DFT results

compound; space group; functional; atomic volume [Å³ per atom]; measured
ThRh₃B; Pm3̄m; DFT (r2SCAN); 15; -
Rh₆In₅Ga; Cmmm; DFT (r2SCAN); 16; -
Cu₂MgO₃; Pmmn; r2SCAN+U; 10; volume 9.94 Å³/atom (diffraction)
tetragonal BaZn₂As₂; -; DFT (r2SCAN); 23; BaZn2As2 (Pnma): volume 23.19 Å³/atom (diffraction)